Compound  Symmetry  Case  Functional  Result  observed
SiO2  I41/amd  -  PBE  calculated Eg (direct) 6.821 eV  SiO2 (P42/mnm): optical gap = 8.75 eV (single crystal, 290 K, optical absorption threshold)
Hg3SeTe2  Imm2  with the lattice vectors of Cd3SeTe2  HSE06  calculated band-gap energy 0.00 eV  -
Na9Ga4  Cmcm  -  MACE-MPA-0 (machine-learned potential)  volume per atom 26.6 Å^3/atom  -
ScPdSb  F-43m  on the lattice of ScNiSb  PET-OMAD-S (machine-learned potential)  vL (polycrystal) 5.660 km/s; isotropic aggregate VS 2.680 km/s; elastic-constant Debye temperature TD 340.5 K  -